ZrWN (P3m1) | DFT-PBE | density of states within about 0.2 eV of the Fermi level: 0.336 states/eV per atom | mean Fermi velocity: 6.033 10⁵ m/s | Drude plasma energy (mean over directions): 4.906 eV | Drude plasma energy (in the basal plane): 4.714 eV | Drude plasma energy (along c): 5.270 eV | resistivity times mean free path, ρλ (mean over directions): 13.40 10⁻¹⁶ Ω m²
rock-salt TaC (Fm3̄m), at 2 GPa | DFT-PBE | density of states within about 0.2 eV of the Fermi level: 0.313 states/eV per atom | mean Fermi velocity: 9.724 10⁵ m/s
TaHf₂N₃ (P6̄m2) | DFT (r2SCAN) | density of states within about 0.2 eV of the Fermi level: 0.580 states/eV per atom
C15 LaPt₂ (Fd3̄m) | DFT-PBEsol | density of states within about 0.2 eV of the Fermi level: 0.365 states/eV per atom | shear modulus (Hill average): 72.59 GPa | Young's modulus (Hill average): 190.0 GPa | elastic constant C11: 240.2 GPa | elastic constant C12: 127.9 GPa | elastic constant C44: 86.22 GPa
delta′-NbN, +1% biaxial strain in the (0001) plane | DFT-PBEsol | density of states within about 0.2 eV of the Fermi level: 0.217 states/eV per atom | mean Fermi velocity: 4.763 10⁵ m/s | Drude plasma energy (mean over directions): 3.602 eV | Drude plasma energy (in the basal plane): 3.356 eV | Drude plasma energy (along c): 4.049 eV | resistivity times mean free path, ρλ (mean over directions): 19.54 10⁻¹⁶ Ω m² [measured: NbN (Fm-3m): plasma energy 10.6 eV (film, ellipsometry), plasma energy 9.15 eV (film, Drude-Lorentz fit to a published dielectric function)]
B2 LuAu (Pm-3m) | DFT (r2SCAN) | density of states within about 0.2 eV of the Fermi level: 0.462 states/eV per atom | mean Fermi velocity: 7.752 10⁵ m/s | Drude plasma energy (mean over directions): 6.217 eV | resistivity times mean free path, ρλ (mean over directions): 11.04 10⁻¹⁶ Ω m²
VSb₂ (I4/mcm), on the lattice of TiSb2 | DFT-PBE | density of states within about 0.2 eV of the Fermi level: 0.894 states/eV per atom | spin polarisation near the Fermi level: -0.87 % | largest spin moment on one atom: 0.227 μB
bcc V, at 4 GPa | DFT (LDA) | density of states within about 0.2 eV of the Fermi level: 1.643 states/eV per atom | mean Fermi velocity: 4.304 10⁵ m/s | Drude plasma energy (mean over directions): 8.933 eV | resistivity times mean free path, ρλ (mean over directions): 3.186 10⁻¹⁶ Ω m² [measured: V (Im-3m) at ambient pressure: plasma energy 5.2 eV]
ordered MoSb₀.₅P₀.₅ (P6̄m2), on the lattice of Mo2AsP | DFT-PBEsol | density of states within about 0.2 eV of the Fermi level: 0.487 states/eV per atom | mean Fermi velocity: 5.396 10⁵ m/s | Drude plasma energy (mean over directions): 5.338 eV | Drude plasma energy (in the basal plane): 4.943 eV | Drude plasma energy (along c): 6.050 eV | resistivity times mean free path, ρλ (mean over directions): 10.26 10⁻¹⁶ Ω m²
rutile-type IrO₂, at 1.5 GPa | DFT-PBEsol | density of states within about 0.2 eV of the Fermi level: 0.470 states/eV per atom | Drude plasma energy (mean over directions): 3.956 eV | Drude plasma energy (in the basal plane): 4.267 eV | Drude plasma energy (along c): 3.247 eV | resistivity times mean free path, ρλ (mean over directions): 11.89 10⁻¹⁶ Ω m² | resistivity times mean free path, ρλ (in the basal plane): 10.66 10⁻¹⁶ Ω m²
VFe2In (Fm-3m), on the lattice of VFe2Al | DFT (r2SCAN) (remark: doubtful: the average over energy may be far from the value at the Fermi level itself, and can even change the other way) | density of states within about 0.2 eV of the Fermi level: 0.129 states/eV per atom
D022 TiAl₃, +2% uniaxial strain along [110], other dimensions held | PW91 | density of states within about 0.2 eV of the Fermi level: 0.466 states/eV per atom | mean Fermi velocity: 4.391 10⁵ m/s
SbBN₂ (P4̄m2), on the lattice of AlBN2 | SCAN | density of states within about 0.2 eV of the Fermi level: 0.329 states/eV per atom | mean Fermi velocity: 4.245 10⁵ m/s
In2AlP3 (P-3m1) | DFT-PBEsol | density of states within about 0.2 eV of the Fermi level: 0.457 states/eV per atom
LiCu₂ (P6/mmm) | PBE+D3(BJ) | density of states within about 0.2 eV of the Fermi level: 0.276 states/eV per atom | mean Fermi velocity: 9.986 10⁵ m/s
VMoN₂ (Pmm2) | DFT-PBE | density of states within about 0.2 eV of the Fermi level: 0.471 states/eV per atom | mean Fermi velocity: 3.905 10⁵ m/s